With HSE06, we obtain for CaTa2O6 (R32) a calculated minimum direct band gap of 4.15 eV. With HSE06, we obtain for orthorhombic BFO (Pbca, no. 61) a calculated minimum direct band gap of 11.33 eV. Calculations on monoclinic BIrS3 (C2/c, no. 15) with HSE06 yield a calculated minimum direct band gap of 1.63 eV. Experiment gives CdP2 (P43212) a band gap of 2.02 eV (single crystal, 293 K). Calculations on orthorhombic CdP2 with HSE06 yield a calculated minimum direct band gap of 2.46 eV. With HSE06, we obtain for hexagonal NaNbTe2 (P63/mmc, no. 194) a calculated minimum direct band gap of 1.18 eV. With r²SCANh, we obtain for MgBeH4 (Cmcm) a calculated minimum direct band gap of 4.77 eV, a theoretical density of 1.17 g cm⁻³ and a signed distance to the hull of all other phases (positive above) of 13 meV/atom. Calculations on elpasolite CoF6KRb2 with r2SCAN yield a calculated minimum direct band gap of 2.69 eV. With HSE06, we obtain for rhombohedral AgS2Y (R-3m, no. 166) a calculated minimum direct band gap of 3.27 eV. Calculations on triclinic LiMnMo2O8 (P-1, no. 2) with r²SCAN+U yield a calculated minimum direct band gap of 1.91 eV. Calculations on ilmenite-type Cl3MnNa with r²SCAN+U+rVV10 yield a calculated minimum direct band gap of 4.52 eV. With r²SCAN+U, we obtain for trigonal Fe9MoO16 (P3m1, no. 156) a calculated minimum direct band gap of 1.04 eV. Calculations on K2CuPdCl6 (Pc) with r²SCAN+rVV10 yield a calculated minimum direct band gap of 0.53 eV.